First-principles data

formula; symmetry; system; measured; theory; remark; result
CeAgCuGe₂; I4̄m2; -1% (001) biaxial strain; -; GGA-PBEsol; doubtful; "density of states within about 0.2 eV of the Fermi energy 1.351 states/eV per atom; spin polarisation in the vicinity of the Fermi level 76.81 %"
ReSTe; R3m; +1% (0001) biaxial strain; -; rev-vdW-DF2; -; "density of states within about 0.2 eV of the Fermi energy 0.812 states/eV per atom; mean Fermi velocity ⟨vF⟩ 2.855 10⁵ m/s"
Ag₂PdSn; Pm; -3% strain along [001], no Poisson relaxation; -; GGA-PBE; -; "density of states within about 0.2 eV of the Fermi energy 0.373 states/eV per atom; strain energy per atom 7.589 meV atom⁻¹; uniaxial stress (+ tensile, − compressive) -4.655 GPa"
ScNbSi₂; Pmc2₁; -1% (001) biaxial strain; -; LDA; -; density of states within about 0.2 eV of the Fermi energy 0.268 states/eV per atom
MgCu2-type ZrV₂; -; -2.4% (001) biaxial strain; -; GGA-PBEsol; -; "density of states within about 0.2 eV of the Fermi energy 1.795 states/eV per atom; strain energy per atom 5.805 meV atom⁻¹; average in-plane stress (tensile positive) -2.434 GPa"
hcp Ru; P6₃/mmc; -; -; PW91; -; "density of states within about 0.2 eV of the Fermi energy 0.827 states/eV per atom; mean Fermi velocity ⟨vF⟩ 6.654 10⁵ m/s"
CoCu₃; I4/mmm; -; -; GGA-PBE; -; "density of states within about 0.2 eV of the Fermi energy 1.177 states/eV per atom; mean Fermi velocity ⟨vF⟩ 1.908 10⁵ m/s; spin polarisation in the vicinity of the Fermi level -75.41 %; maximum site-projected spin moment 1.401 μ_B"
RuCoH3; Cmcm; -; -; optB86b-vdW; -; "density of states within about 0.2 eV of the Fermi energy 0.735 states/eV per atom; spin polarisation in the vicinity of the Fermi level -60.65 %; maximum site-projected spin moment 1.394 μ_B"
Be; P6₃/mmc; -; -; RPBE; -; density of states within about 0.2 eV of the Fermi energy 0.047 states/eV per atom
SnReS₄; P3m1; at p = 0.5 GPa; -; vdW-DF2; -; "density of states within about 0.2 eV of the Fermi energy 0.433 states/eV per atom; spin polarisation in the vicinity of the Fermi level 69.71 %; maximum site-projected spin moment 0.741 μ_B"
Li5Sb; R32; +0.8% biaxial strain in the (0001) plane; -; GGA-PBE; -; "density of states within about 0.2 eV of the Fermi energy 0.404 states/eV per atom; strain energy per atom 0.355 meV atom⁻¹; average in-plane stress (tensile positive) 0.446 GPa"
TiNb₂CN₂; P3m1; -; -; LDA+SOC; -; density of states within about 0.2 eV of the Fermi energy 0.461 states/eV per atom
VFe₅Sn₂Ge₂; Cm; -; -; GGA-PBE; -; "density of states within about 0.2 eV of the Fermi energy 0.555 states/eV per atom; spin polarisation in the vicinity of the Fermi level 13.05 %; maximum site-projected spin moment 2.276 μ_B"
VWSi₄; C2/m; +3% strain along [010], no Poisson relaxation; -; GGA-PBEsol; -; "density of states within about 0.2 eV of the Fermi energy 0.331 states/eV per atom; strain energy per atom 11.40 meV atom⁻¹; uniaxial stress (+ tensile, − compressive) 9.426 GPa"
KNa₃Ga₆; I4mm; +1.5% (001) biaxial strain; -; GGA-PBEsol; doubtful: the k-mesh, or the interpolation on it, may be too coarse; density of states within about 0.2 eV of the Fermi energy 0.064 states/eV per atom
CrNiAs; P6̄2m; [112̄0]–[11̄00] shear strain: +6.75%; unstrained CrNiAs (P-62m): ordered moment 1.25 μB (powder, for Cr, neutron diffraction); revPBE; -; "density of states within about 0.2 eV of the Fermi energy 0.372 states/eV per atom; spin polarisation in the vicinity of the Fermi level 15.49 %; maximum site-projected spin moment 3.414 μ_B; strain energy per atom 11.72 meV atom⁻¹; σ_shear 3.847 GPa"
WTaAg2; Imm2; at 12 GPa; -; GGA-PBEsol; doubtful: the cells may differ in a second way, such as a distortion that only some of them made, so their differences needn't come from the stated change; "density of states within about 0.2 eV of the Fermi energy 0.803 states/eV per atom; mean Fermi velocity ⟨vF⟩ 3.603 10⁵ m/s"
HfNbN2; P3m1; -; -; GGA-PBE; -; "density of states within about 0.2 eV of the Fermi energy 0.676 states/eV per atom; mean Fermi velocity ⟨vF⟩ 2.821 10⁵ m/s"
PbTi₂HfS₆; P4/mmm; -; -; rev-vdW-DF2; -; density of states within about 0.2 eV of the Fermi energy 0.578 states/eV per atom
TiWS2Te2; P-6m2; at 1 GPa; -; r²SCAN; -; density of states within about 0.2 eV of the Fermi energy 0.704 states/eV per atom
1T-TaSe₂; -; -; -; r2SCAN+rVV10; -; "density of states within about 0.2 eV of the Fermi energy 0.518 states/eV per atom; mean Fermi velocity ⟨vF⟩ 5.202 10⁵ m/s"
Nb₂W₃; Fmmm; +3% biaxial strain parallel to (001), zero out-of-plane strain; -; AM05; -; "density of states within about 0.2 eV of the Fermi energy 0.566 states/eV per atom; strain energy per atom 51.06 meV atom⁻¹; average in-plane stress (tensile positive) 15.55 GPa"
Al₂NP; P3̄m1; -; -; TPSS; -; "density of states within about 0.2 eV of the Fermi energy 0.298 states/eV per atom; mean Fermi velocity ⟨vF⟩ 9.791 10⁵ m/s"
CdCuGeSiO₆; R3; -; -; r²SCAN; -; "density of states within about 0.2 eV of the Fermi energy 0.314 states/eV per atom; spin polarisation in the vicinity of the Fermi level -100 %; maximum site-projected spin moment 0.640 μ_B"
Be₂TaVC₂; P6̄m2; +0.75% (101̄0) biaxial strain; -; r²SCAN; -; density of states within about 0.2 eV of the Fermi energy 0.454 states/eV per atom
Sn₄C₃Ge; Amm2; -; -; r²SCAN; -; density of states within about 0.2 eV of the Fermi energy 0.066 states/eV per atom
BiFeO₃; Pm3̄m; -; BiFeO3 (perovskite, R3c): ordered moment 3.7 μB (for Fe, neutron diffraction); r²SCAN; -; "density of states within about 0.2 eV of the Fermi energy 0.408 states/eV per atom; spin polarisation in the vicinity of the Fermi level -46.61 %; maximum site-projected spin moment 3.217 μ_B"
MgReN₂; P6₃/mmc; -; -; r²SCAN; -; density of states within about 0.2 eV of the Fermi energy 0.725 states/eV per atom
Mo₃RuPt₂Si₃; P3m1; -; -; rSCAN; -; density of states within about 0.2 eV of the Fermi energy 0.329 states/eV per atom
CuSnAl; Fmmm; -; -; LDA; -; density of states within about 0.2 eV of the Fermi energy 0.363 states/eV per atom
Hf₃ZrN₄; Imm2; -; -; GGA-PBE; -; density of states within about 0.2 eV of the Fermi energy 0.252 states/eV per atom
Sr2PbSnO6; P4/mmm; at 2.5 GPa; -; GGA-PBEsol; doubtful; density of states within about 0.2 eV of the Fermi energy 0.014 states/eV per atom